| formula | symmetry | case | method | calculated direct band gap [eV] | experiment |
|---|---|---|---|---|---|
| SnZrBr6 | R-3 | - | HSE06 | 2.735 | - |
| CaCO3 (calcium carbonate) | P-1 | - | HISS | 8.137 | - |
| HfSnGe2O8(100) surface | Cmmm | slab thickness = 9.7 Å | HSE06 | 2.466 | - |
| R-niobium(V) oxide(010) surface | C2/m | slab thickness = 9.6 Å | PBEsol | 2.092 | bulk Nb2O5 (orthorhombic, Pbam): band gap 3.5 eV |
| K2OsO2Cl4(101) surface | I4/mmm | slab thickness = 10.8 Å | HISS | 4.181 | - |
| Nb2Sn3S10 | C2/m | - | HSE06+D3(BJ) | 0.584 | - |
| Ca2AlGeAs | P21/m | (010) surface, 8.5 Å film | r2SCAN | 0.641 | - |
| Cs2Rb2HgBi2(11-20) surface | R-3m | slab thickness = 15.9 Å | PBEsol | 0.363 | - |
| KTaN2(110) surface | I-42d | slab thickness = 8.2 Å | SCAN+rVV10 | 1.163 | bulk KTaN2 (Pbca): band gap 2.5 eV (powder, diffuse reflectance) |
| Sr2TiPtO6 | I4/m | - | HISS | 3.524 | - |
| Mg2C3 | C2/m | (100) surface, 9.3 Å film | r2SCAN | 1.352 | - |
| Ga2SnI6 | R3 | two-dimensional (2D) nanosheet, 1 ML | r²SCAN+D3(BJ) | 2.795 | - |